Simulation summary

When PtRhNiAl3 [I4/mmm] is calculated with HSE06 hybrid DFT, the electronic DOS in a window of about ±0.4 eV centered on the Fermi energy is 0.269 states/eV per atom.
When CO2 [Pbcn] (at 4.5 GPa) is calculated with vdW-DF3-opt2, the atomic volume is 11.3 Å³/atom. In the lab, CO2 (Pa-3) at ambient pressure shows a volume of 14.82 Å³/atom (150 K, diffraction).
We ran HSE06 hybrid DFT on uranium antimonide (USb₂) [P4/nmm] (remark: not the ground state; doubtful: it includes the strain energy of another functional's geometry) and found that its ΔE relative to Pnma is 19.41 meV per atom.
We ran revTPSS on Ba2C3 [Pnnm] and found that its formation energy per atom is -0.16 eV per atom.
When intermetallic TaNi₆Cd [P4/mmm] is calculated with PET-OMat-S (machine-learned potential), the frequency of the lowest Γ-point optical mode (negative values denote imaginary frequencies) is 102.4 1/cm.
When intermetallic Sc₃CoPt₂ [P4/mmm] (under biaxial strain of +1.5% in the (001) plane) is calculated with SCAN, the electronic DOS in a window of about ±0.2 eV centered on the Fermi energy is 0.373 states/eV per atom.
When MoH₃F₃ [R3m] (at 12 GPa) is calculated with rMS-RPBEl (remark: doubtful), the CBM effective mass is 2.90 m_0.
When C9H3Cl2NO2S [C2/c] is calculated with DD-r2SCANH, the theoretical electronic band gap is 5.21 eV.
We ran HSE06 hybrid DFT on KRb₂Ag₃BiSb [R3m] and found that its theoretical electronic band gap is 1.75 eV.
When α-NaFeO₂ is calculated with GGA-PBEsol (remark: not the ground state; doubtful: the run may have ended in a false, metastable or unconverged electronic or spin state), the atomic volume is 10.5 Å³/atom. In experiments on NaFeO2 (Pna21), the volume is 13.60 Å³/atom (diffraction).
When intermetallic Ni₇Li₃ [C2/m] is calculated with DFT-LDA (remark: doubtful: it includes the strain energy of another functional's geometry), the formation energy per atom is 0.06 eV per atom.
When intermetallic MnFe₂Sn₃ [Cmmm] is calculated with PET-OMat-S (machine-learned potential), the bulk modulus is 78 GPa.
When intermetallic CaGa₂Bi₂ [P6₃/mmc] is calculated with MACE-MPA-0 (machine-learned potential), the frequency of the lowest Γ-point optical mode (negative values denote imaginary frequencies) is 25.33 1/cm.
When intermetallic CoCu₃In₄ [P4/mmm] is calculated with MACE-MPA-0 (machine-learned potential) (remark: doubtful: it relaxed to a cell whose proportions differ from the given one's by over 8%), the bulk modulus is 86 GPa.
When Na₂ScPSe₂S₂ [P2/m] is calculated with r2SCAN meta-GGA, the formation energy per atom is -1.15 eV per atom.
We ran revM06 on Mg2SbN3 [C2/c] and found that its atomic volume is 12.5 Å³/atom.
When tin titanium oxide (Sn₂TiO₄) [P4₂/mbc] (under biaxial strain of +3% in the (001) plane) is calculated with r2SCAN meta-GGA, the out-of-plane strain normal to (001) is -1.011 %.
We ran SevenNet-0 (machine-learned potential) on intermetallic Fe₂Mo [P6₃/mmc] and found that its formation energy per atom is -0.12 eV per atom.
We ran HSE06 hybrid DFT on SnSi₇C₂ [Cm] (under biaxial strain of -0.8% in the (001) plane) (remark: doubtful) and found that its theoretical electronic band gap is 0.26 eV.
When magnesium silver phosphide (MgAgP) [P4/nmm] is calculated with BEEF-vdW, the elastic stiffness coefficient c44 is 34.18 GPa, the Poisson's ratio (Voigt–Reuss–Hill average) is 0.309, the speed of sound (longitudinal, polycrystalline) is 4.897 km/s, the polycrystalline transverse sound velocity is 2.576 km/s and the elastic Debye temperature θD is 326.2 K.
We ran DFT-LDA on FeSiAl [I4mm] and found that its electronic DOS in a window of about ±0.2 eV centered on the Fermi energy is 0.574 states/eV per atom, its average band velocity magnitude at EF is 2.330 10⁵ m/s, its spin polarization ratio near the Fermi energy is -39.44 %, its max. atomic spin moment ms is 0.719 μB, its E_MCA (positive: easy axis, negative: easy plane) is -0.028 meV per atom and its volumetric magnetocrystalline anisotropy Kmc (positive for easy axis, negative for easy plane) is -0.379 MJ/m³.
When YAlO3 [R-3c] is calculated with HSE06 hybrid DFT, the formation energy per atom is -3.50 eV per atom. Experiment gives YAlO3 (perovskite, Pnma) a formation enthalpy of -1813.4 kJ/mol (298 K).
When BaAg2MnS4 [I222] (+0.75% shear strain between [001] and [100]) is calculated with optB88-vdW, the total magnetic moment per atom is 0.39 μ_B/atom.
We ran PET-OMat-S (machine-learned potential) on hafnium cadmium gallium nitride (Hf₄CdGaN₂) [P-6m2] and found that its atomic volume is 16.3 Å³/atom.
When chromium selenide (Cr₃Se₄) [R-3] is calculated with SevenNet-0 (machine-learned potential), the atomic volume is 21.6 Å³/atom.
We ran r2SCAN meta-GGA on lanthanum nickel antimonide (La₂NiSb) [Pnma] (+2% strain applied along the [001] axis) and found that its a-axis lattice constant is 8.228 Å, its lattice parameter b is 4.564 Å, its length of lattice vector c is 11.98 Å, its theoretical density is 6.768 g/cc, its avg. NN distance rNN is 2.729 Å and its minimum first-shell distance around La is 2.733 Å. As measured, La2NiSb (Pnma) has a = 8.256, b = 4.522, c = 11.955 Å (powder and single-crystal X-ray diffraction, on the paper's own axes).
We ran HSE06 hybrid DFT on strontium molybdenum oxide (Sr₃MoO₆) [C2/m] (-1.5% strain applied along the [010] axis) and found that its atomic volume is 14.7 Å³/atom.
We ran HSE06 hybrid DFT on intermetallic TaCu [P2₁/m] and found that its atomic volume is 15.0 Å³/atom.
When intermetallic Nb₃Ru₆AlNi₂ [Immm] is calculated with HSE06 hybrid DFT, the theoretical electronic band gap is 0.00 eV.
When intermetallic Mg₄Pt₃Cd [P4/mmm] is calculated with vdW-DF-cx, the electronic DOS in a window of about ±0.2 eV centered on the Fermi energy is 0.317 states/eV per atom.
We ran rVV10 on intermetallic Pt₂NiAg₃ [C2/m] (lattice parameters set to Pt₂NiCu₃ values) and found that its electronic DOS in a window of about ±0.2 eV centered on the Fermi energy is 0.519 states/eV per atom.
We ran N12 on zirconium iron nickel arsenide (Zr₄FeNiAs₂) [Pm] and found that its formation energy per atom is -0.90 eV per atom.